Calculated properties

Task: estimate the r²SCAN result for Cs2Mn2Au15 (R-3m, no. 166).
Answer: net moment 0.00 μB per atom

Q: What does r²SCAN give for Y2Mg4Ga2Si (Pmc21, no. 26)?
A: The energy of formation is -0.45 eV per atom.

Task: estimate the r2SCANh result for Li5CuSe3 (I-4m2, no. 119).
Answer: net moment 0.00 μB per atom

Task: estimate the r2SCAN+U result for BeMnAl2O6 (Pmn21, no. 31).
Answer: bulk modulus 219 GPa

Task: estimate the r²SCAN result for CsPaF6 (P63/mmc).
Answer: volume 33.3 Å³ per atom

Task: estimate the r2SCAN+rVV10 result for U(OH)3Cl (R3m, no. 160).
Answer: volume 11.5 Å³ per atom

Q: What does HSE06 give for Li3AuS2 (Ibam, no. 72)?
A: The calculated least direct gap is 2.81 eV.

Task: estimate the r2SCAN+D4 result for PH5F4 (Cm, no. 8).
Answer: net moment 0.00 μB per atom

Q: What does GGA-PBE give for ScZrCoZn (F-43m, no. 216)?
A: The density is 6.28 g/cm³, the cohesive energy is 4.40 eV/atom and the states at Fermi level is 0.61 per eV per atom.

Task: estimate the r²SCAN result for Y4Ag4O9 (R3m, no. 160).
Answer: energy of formation -2.31 eV per atom

Q: What does HSE06 give for ThNI (P4/nmm, no. 129)?
A: The calculated band gap is 3.61 eV.

Q: What does HSE06 give for TlMgCl3 (Pm-3m)?
A: The calculated band gap is 5.33 eV.

Q: What does HSE06 give for RbZnP (P63/mmc, no. 194)?
A: The volume is 26.6 Å³ per atom.

Task: estimate the r²SCAN result for U2As (Pnma, no. 62).
Answer: volume 21.1 Å³ per atom

Task: estimate the r2SCAN+rVV10 result for LiAgIn2Se4 (P2221, no. 17).
Answer: net moment 0.00 μB per atom

Q: What does r²SCAN give for RbKPd2F6 (P4/mmm, no. 123)?
A: The density is 4.78 g/cm³, the energy above competing phases is -2 meV/atom and the cohesive energy is 3.64 eV/atom.

Task: estimate the r2SCAN+rVV10 result for C2N2Cl4 (P21/c, no. 14).
Answer: volume 19.3 Å³ per atom

Task: estimate the r²SCAN result for AcBeSi (P63/mmc).
Answer: shear modulus 63 GPa and Young's modulus 148 GPa

Q: What does GGA-PBE give for Y2MnS4 (Cmc21)?
A: The largest atomic moment is 4.17 μB, the magnetisation is 0.00 T and the lead of parallel spins over the best other order is -29 meV per magnetic atom.

Q: What does r2SCAN+rVV10 give for Zr2Mn4BeN2 (Ama2, no. 40)?
A: The energy of formation is -0.85 eV per atom.

Task: estimate the r²SCAN result for CsGaHP3O10 (C2, no. 5).
Answer: net moment 0.00 μB per atom

Task: estimate the r²SCAN result for Sr2As2O3Se2 (C2).
Answer: density 4.66 g/cm³, energy above competing phases 69 meV/atom and cohesive energy 4.33 eV/atom

Q: What does r2SCAN+rVV10 give for BeSiN2 (P-3m1, no. 164)?
A: The volume is 8.7 Å³ per atom.
Experimentally, BeSiN2 (Pna21) has a volume of 8.36 Å³/atom (diffraction).

Task: estimate the r²SCAN result for FeCo2Rh (Fm-3m, no. 225).
Answer: density 9.39 g/cm³, energy above competing phases 52 meV/atom, cohesive energy 4.96 eV/atom and states at Fermi level 0.86 per eV per atom